Calculated properties

Zr2NbCN2 in I4/mmm, (001) surface / r²SCAN / vacuum work function: 2.31 eV
La2MgSnO6 in R-3 / a hybrid's calculation of manganese's light (HSE06 ΔSCF on r2SCAN+U's structure, scaled to measurement) / photon energy of Mn(II) emission: 1.65 eV
Rb3Ga6Ge7As4 in F-43m, (110) surface / r2SCAN+rVV10 / surface energy γ: 0.71 J/m^2
(061) Pd3Pb3Bi4 surface in Cmcm / r²SCAN / surface energy γ: 0.45 J/m^2
Ti2Fe4AlSb in P4/mmm, (110) surface, no spin / r²SCAN (remark: may be polar) / surface energy γ: 2.99 J/m^2
Cu2V4O9 in C2/c / r2SCAN+U / G: 39 GPa / Young's modulus E: 105 GPa
TlBi4In6AlS18 in Pm, neutral S vacancy / HSE06+D3 / change in net spin moment caused by a single vacancy: 0.00 μB
tetragonal Gd2Mo3O12 / r²SCAN / weighted surface energy of the Wulff shape: 0.50 J/m^2 / surface area fraction of the dominant form on the equilibrium crystal shape: 67 % / ECS flatness: 1 / elongation of the Wulff shape: 1.13 / sphericity of the equilibrium crystal shape: 0.89 / formation energy at a particle size of 5 nm: -2.617 eV per atom
SrZnBeO3 in Cc / r²SCAN / G: 52 GPa / Young's modulus E: 138 GPa
NaV2Mo2O8(AsO4) in P-1 / r2SCAN+rVV10 / computed bandgap energy: 0.75 eV
LiGa2Al3O8 in P4_332, H_i / derived from HSE06, and from the study of a defect (r2SCAN, against HSE06's band edges) / ΔEf(H⁺) for EF at the donor level of hydrogen: 2.71 eV
Zr3Nb2Ga3C in P6_3/mcm / r²SCAN / density ρ: 7.40 g cm⁻³ / E_hull (compound itself excluded from the hull): -1 meV/atom / energy of cohesion: 5.81 eV per atom / total DOS at the Fermi energy: 0.65 per eV per atom
RaNiC2 in P4/nmm / HSE06 / computed bandgap energy: 0.96 eV
(112) HfGaAlSi surface in I-4m2 / r²SCAN / vacuum work function: 4.29 eV
Ca2NiAu in Amm2 / r²SCAN / bulk modulus: 50 GPa
Nb2Te in P4/nmm / r2SCAN+D4 / density ρ: 7.96 g cm⁻³ / E_hull (compound itself excluded from the hull): 5 meV/atom / total DOS at the Fermi energy: 0.75 per eV per atom
(001) ordered Sb2Se1.5S1.5 surface in P2_1/m / r2SCAN+rVV10 / surface energy γ: 0.21 J/m^2
Cs4AsF3 in Cmcm / r2SCAN+rVV10 / density ρ: 4.72 g cm⁻³ / E_hull (compound itself excluded from the hull): 59 meV/atom / energy of cohesion: 3.39 eV per atom / total DOS at the Fermi energy: 0.06 per eV per atom
V9N4 in R-3m / r²SCAN / average volume per atom: 10.7 Å³ per atom
BaNiO2 in Pnma / r²SCAN / formation enthalpy: -2.06 eV per atom
Cu2HgSiTe2Se2 in C2 / r2SCAN+rVV10 / computed bandgap energy: 0.23 eV
CuMg4Zn4Be6AlTe16 in I-4 / r²SCAN / G: 25 GPa / Young's modulus E: 64 GPa
ordered Mg0.2Hg0.8Te in I-4m2 / r2SCAN+rVV10 / density ρ: 7.06 g cm⁻³ / E_hull (compound itself excluded from the hull): 7 meV/atom / energy of cohesion: 2.06 eV per atom
Cr3O5 in Cmcm, (1-10) surface / r²SCAN / r2SCAN molecular adsorption energy of H2O: -1.09 eV